How well do first-principles methods describe Eu2ZnP2 (Cmc21)?

Volume: calculated: DFT (r2SCAN) 23.47 Å³/atom; PBE+U 24.62 Å³/atom | lab: 24.29 Å³/atom (200 K, diffraction)